At the WC level, WCu (Pmma) shows a density of states within about 0.2 eV of the Fermi energy of 0.606 states/eV per atom and a mean Fermi velocity ⟨vF⟩ of 4.610 10⁵ m/s.

According to SCAN+rVV10, SrIr3Al2 (P6/mmm) (on the lattice of SrIr3Ga2) (remark: doubtful) has a density of states within about 0.2 eV of the Fermi energy of 0.509 states/eV per atom.

According to PET-OMAD-S (machine-learned potential), Y5Ga3 (P63/mcm) has a volume per atom of 25 A^3/atom. When Y5Ga3 (P4/ncc) is measured, the volume is 25.85 Å³/atom (diffraction).

At the WC level, Ta2PtAl3 (R-3m) (remark: doubtful: it includes the strain energy of another functional's geometry) shows an enthalpy of formation of -0.6 eV atom⁻¹.